Calculated properties

Task: estimate the DFT-r2SCAN result for CsLuCd3Te5 [R3m].
Answer: average volume per atom 37 Å3/atom

Q: What does r²SCAN+rVV10 give for Rb3LiBe4As4 [Cm, No. 8]?
A: The formation enthalpy is -0.5 eV per atom.

Q: What does DFT-r2SCAN give for Li2HgO2 [Amm2, No. 38]?
A: The net magnetic moment μ is 0.0 μB/atom.

Q: What does r²SCAN+rVV10 give for LiFe2RuO6 [R3, No. 146]?
A: The calculated direct band gap is 1.00 eV.

Task: estimate the r²SCAN+U result for Li2MnF4 [Fd-3m, No. 227].
Answer: maximum local magnetic moment 4.06 μ_B, net magnetization 0.00 T and energy of the lowest non-ferromagnetic order relative to the ferromagnetic state -9 meV per magnetic atom

Task: estimate the DFT-r2SCAN result for NaCr2H6 [Fm-3m, No. 225].
Answer: theoretical density 2.46 g/cm³, E_coh per atom 2.50 eV per atom and D(EF) 0.089 per eV per atom

Q: What does DFT-PBE give for Sc3Ni3As2P [P-62m, No. 189]?
A: The formation enthalpy is -1.0 eV per atom.

Task: estimate the DFT-r2SCAN result for BC8 germanium.
Answer: net magnetic moment μ 0.0 μB/atom

Task: estimate the DFT-r2SCAN result for Cs2EuI4 [I4/mmm].
Answer: average volume per atom 55 Å3/atom

Task: estimate the DFT-r2SCAN result for Ta3Ni6Si2 [Im-3m, No. 229] (remark: the magnetic order is undecided).
Answer: net magnetic moment μ 0.1 μB/atom

Q: What does r²SCAN+rVV10 give for Li3BaCuSe3 [R3m, No. 160]?
A: The average volume per atom is 21 Å3/atom.

Task: estimate the DFT-PBE result for ScRhPd8 [Amm2, No. 38].
Answer: net magnetic moment μ 0.0 μB/atom

Q: What does r²SCANh give for magnesium cyanamide (MgCN2) [I-42d, No. 122]?
A: The net magnetic moment μ is 0.0 μB/atom.

Q: What does DFT-r2SCAN give for LiNbO3-type lithium tantalate?
A: The G is 93 GPa and the E is 226 GPa.
In the lab, LiTaO3 (R3c) shows a shear modulus of 92.02 GPa (trigonal, 298 K, Hill average of measured adiabatic single-crystal elastic constants) and a Young's modulus of 200 GPa (approximate value).

Task: estimate the r²SCAN+rVV10 result for Ge9As2Te9 [Cm, No. 8].
Answer: formation enthalpy 0.0 eV per atom

Task: estimate the r²SCAN+rVV10 result for Rb2NiVCl6 [Fm-3m, No. 225].
Answer: net magnetic moment μ 0.5 μB/atom

Q: What does DFT-r2SCAN give for RbAlW2O8 [P-1]?
A: The electronic part of the relative permittivity at the r²SCAN level is 3.16.

Q: What does PBEsol+DMFT at 600 K, paramagnetic give for Na3Mn2SbO6 [C2/m, No. 12]?
A: The largest DMFT instantaneous on-site magnetic moment (z component) is 4.87 μ_B, the largest long-time local moment (z component, paramagnetic DMFT) is 4.9 μ_B and the paramagnetic bandgap Eg calculated with DMFT is 3.0 eV.

Task: estimate the r²SCAN+U result for rhombohedral lanthanum ferrite.
Answer: theoretical density 6.63 g/cm³
Experiment gives LaFeO3 (orthorhombic, Pnma) a density of 6.63 g/cm³.

Q: What does DFT-PBEsol give for KSi2BO6 [P1, No. 1]?
A: The theoretical density is 2.69 g/cm³.

Q: What does DFT-r2SCAN give for Rb2Cr3S4 [Cm] (remark: the magnetic order is undecided)?
A: The net magnetic moment μ is 0.0 μB/atom.

Task: estimate the DFT-r2SCAN result for K2HgF6 [Fm-3m, No. 225].
Answer: theoretical density 4.38 g/cm³, decomposition energy ΔEd (compound minus competing phases) 34 meV atom⁻¹ and E_coh per atom 2.79 eV per atom

Q: What does DFT-PBE give for BaPdGe3 [I4mm, No. 107]?
A: The formation enthalpy is -0.6 eV per atom.

Q: What does DFT-r2SCAN give for Rb2C2O5 [P-1, No. 2]?
A: The calculated direct band gap is 5.31 eV.

Q: What does G0W0@r²SCAN, before the exciton give for KSr2ScSe4 [Cmmm]?
A: The one-shot GW bandgap before subtracting the exciton binding energy is 3.49 eV.

Task: estimate the DFT-HSE06 result for Lu2ZnZrO6 [P21/c, No. 14].
Answer: average volume per atom 12 Å3/atom

Q: What does r²SCAN+rVV10 give for RuSeS [P213]?
A: The net magnetic moment μ is 0.0 μB/atom.

Q: What does r²SCAN+U give for Sr3LaCo2O8 [Amm2]?
A: The net magnetic moment μ is 0.0 μB/atom.
In experiments on La0.5Sr1.5CoO4 (alloy, K2NiF4 type, I4/mmm), the saturation moment per atom is 0.071 μB (extrapolated to 0 K, vibrating sample magnetometer).

Task: estimate the r²SCAN+rVV10 result for CdSnSeCl2 [Cmcm, No. 63].
Answer: theoretical density 4.90 g/cm³, decomposition energy ΔEd (compound minus competing phases) 16 meV atom⁻¹ and E_coh per atom 3.06 eV per atom

Task: estimate the DFT-HSE06 result for MgIO4(IO3) [C2, No. 5].
Answer: calculated electronic band gap 2.6 eV

Q: What does DFT-PBE give for A15 Nb3Au?
A: The average volume per atom is 18 Å3/atom.
In the lab, it shows a volume of 17.56 Å³/atom (diffraction).

Q: What does DFT-PBE give for Cs6SnI2 [P4/mnc, No. 128]?
A: The formation enthalpy is -0.6 eV per atom.